DFT results

mercuric chloride (space group Pnma) by r2SCAN+rVV10 => lattice constant a 12.642 Å, b-axis lattice constant 5.863 Å, unit-cell parameter c 4.269 Å; vs expt.: a = 12.735, b = 5.963, c = 4.325 Å (diffraction, on the paper's own axes)